DFT results

Within rev-vdW-DF2, Pb3C2Ge (P3m1) is found to have a formation energy of 1.2 eV per atom. Within rev-vdW-DF2, ReMoS₄ (#187) is found to have a formation energy of -0.7 eV per atom. Within PBEsol, AlCuRu (#107) is found to have a formation energy of -0.2 eV per atom. Within PBEsol, La₄S₅O (#8) (remark: doubtful: it includes the strain energy of another functional's geometry) is found to have a formation energy of -2.5 eV per atom. PtWSe4 (P2/m) was studied in PBE (remark: doubtful: it includes the strain energy of another functional's geometry), where its formation energy equals -0.2 eV per atom. Within PET-OMAD-S (machine-learned potential), Cs₄Si₃S₃ (#42) is found to have a formation energy of -0.5 eV per atom. In the lab, GaCuSe2 (I-42d) shows a formation enthalpy of -316.6 kJ/mol. Within MACE-MPA-0 (machine-learned potential), chalcopyrite GaCuSe₂ is found to have a formation energy of -0.5 eV per atom. As measured, Sb2Te3 (R-3m) has a formation enthalpy of -56.5 kJ/mol (rhombohedral, 298 K). Sb₂Te₃ (#166) was studied in r2SCAN+D3(BJ), where its formation energy equals -0.1 eV per atom. Within r2SCAN+rVV10, Sn₃TiS₈ (#164) (remark: doubtful: it includes the strain energy of another functional's geometry) is found to have a formation energy of -0.8 eV per atom. Al₂B₄N₅Sb (#8) was studied in LDA (remark: doubtful: the cells may differ in a second way, such as a distortion that only some of them made, so their differences needn't come from the stated change), where its formation energy equals -0.7 eV per atom. Janus SnSSe (P3m1) was studied in RPBE (remark: doubtful: it includes the strain energy of another functional's geometry), where its formation energy equals -0.2 eV per atom. AlGa₂InO₆ (#146) was studied in LDA, where its formation energy equals -2.5 eV per atom. Re3Al (Cmcm) was studied in SCAN (remark: doubtful: it includes the strain energy of another functional's geometry), where its formation energy equals 0.0 eV per atom. Within SevenNet-0 (machine-learned potential), CrNb₂Hf₂N₅ (#160) is found to have a formation energy of -1.2 eV per atom. Within r2SCAN, ordered PbS₀.₅Se₀.₅ (#166) is found to have a formation energy of -0.7 eV per atom. Ga₂InP₂As (#44) was studied in revPBE, where its formation energy equals -0.3 eV per atom. Hf₃Si₃P₈ (#44) was studied in LDA, where its formation energy equals -0.3 eV per atom. Measurements on HfTiO4 (orthorhombic alpha-PbO2 type, disordered, Pbcn) find a formation enthalpy of -2034 kJ/mol (powder, 298 K, oxide-melt solution calorimetry with tabulated oxide enthalpies). ordered Hf₀.₅Ti₀.₅O₂ (#59) was studied in PBE, where its formation energy equals -3.1 eV per atom. LiCoVF6 (P321) was studied in PBE+U, where its formation energy equals -2.9 eV per atom. AuAlO2 (P4/mmm) was studied in vdW-DF-cx, where its formation energy equals -1.2 eV per atom. MnPTe3 (C2/m) was studied in vdW-DF (remark: doubtful: it includes the strain energy of another functional's geometry), where its formation energy equals 0.1 eV per atom. Within PBE, IrRu₂ (#15) (remark: doubtful: it includes the strain energy of another functional's geometry) is found to have a formation energy of 0.0 eV per atom. Sb₂RuFeO₆ (#25) was studied in LAK (remark: doubtful: it includes the strain energy of another functional's geometry), where its formation energy equals -1.2 eV per atom. CdCu₂SiSe₄ (#82) was studied in rSCAN (remark: doubtful: it includes the strain energy of another functional's geometry), where its formation energy equals -0.4 eV per atom. Within PBE, InNi₄Mn₂Sb (#166) is found to have a formation energy of -0.1 eV per atom. Within rVV10, HgSn2ZnO4 (P4/nmm) is found to have a formation energy of -1.0 eV per atom. TiCu₄Co₃ (#156) was studied in PBE (remark: doubtful: it includes the strain energy of another functional's geometry), where its formation energy equals 0.1 eV per atom. Within PET-OMat-S (machine-learned potential), Heusler SnCuRh₂ (#225) is found to have a formation energy of -0.3 eV per atom. RbCr2O6 (Fd-3m) was studied in LDA, where its formation energy equals -2.0 eV per atom. Within r2SCAN+D3(BJ), Mo₂WTaSe₈ (#25) is found to have a formation energy of -0.8 eV per atom. NbGa₂SbO₈ (#8) was studied in r2SCAN+D3(BJ) (remark: doubtful: it includes the strain energy of another functional's geometry), where its formation energy equals -2.1 eV per atom. Within RPBE, GeSnSi₂O₈ (#143) (remark: doubtful: it includes the strain energy of another functional's geometry) is found to have a formation energy of -1.9 eV per atom.